First-principles data

PBEsol run on intermetallic AlCu in No. 221 finished: volume per atom = 13.1 Å^3/atom; vs observed: AlCu (C2/m): volume = 14.03 Å³/atom (diffraction)
PBE run on titanium molybdenum nitride TiMoN2 in No. 187 finished: E_form = -0.94 eV atom⁻¹
CHGNet 0.3.0 (machine-learned potential) run on vanadium cobalt silicide VCoSi in No. 62 finished: volume per atom = 12.0 Å^3/atom; vs observed: volume = 12.23 Å³/atom (293 K, diffraction)
PBEsol run on MgCd2PAs in P3m1, +3.6% uniaxial strain along [11-20], other dimensions held finished: lowest optical phonon frequency at Γ (imaginary shown as negative) = 63.19 cm-1
PBEsol run on lithium cobalt fluoride LiCoF4 in No. 14, ISPIN = 1 finished: calculated minimum direct energy gap = 0.265 eV
PBE run on strontium chromium rhenium oxide Sr2CrReO6 in No. 225, -1% equibiaxial strain in (001) (remark: doubtful) finished: volume per atom = 12.0 Å^3/atom
PBE run on MgAs2O6 in Cmmm (remark: doubtful: it includes the strain energy of another functional's geometry) finished: ΔE vs. P42/mnm order = 26.46 meV per atom
CHGNet 0.3.0 (machine-learned potential) run on NiCO3 in No. 167 finished: volume per atom = 9.4 Å^3/atom; vs observed: volume = 9.05 Å³/atom (diffraction)
r2SCAN run on face-centered cubic Au finished: density of states within about 0.2 eV of the Fermi energy = 0.271 states/eV per atom, average electron speed at the Fermi level = 14.21 10⁵ m/s, GH = 18.76 GPa, polycrystalline Young's modulus (Hill) = 54.09 GPa, stiffness matrix element C11 = 169.5 GPa, stiffness matrix element C12 = 147.2 GPa; vs observed: shear modulus = 28.2 GPa (polycrystal), Young's modulus = 77 GPa (293 K), C11 = 196 GPa (single crystal), C12 = 163 GPa (single crystal, 300 K)
MACE-MPA-0 (machine-learned potential) run on 6H-perovskite LiBa3Ru2O9 (remark: not the ground state) finished: volume per atom = 14.3 Å^3/atom; vs observed: volume = 13.65 Å³/atom (293 K, diffraction)
r²SCAN+rVV10 run on InB3N4 in No. 12 finished: calculated minimum direct energy gap = 0.372 eV
PBEsol+D3(BJ) run on Rb2Ca2AsSb in P4mm, +1% biaxial strain in the (001) plane finished: energy relative to the unstrained structure = 0.772 meV per atom, ⟨σ∥⟩ (tension positive) = 0.378 GPa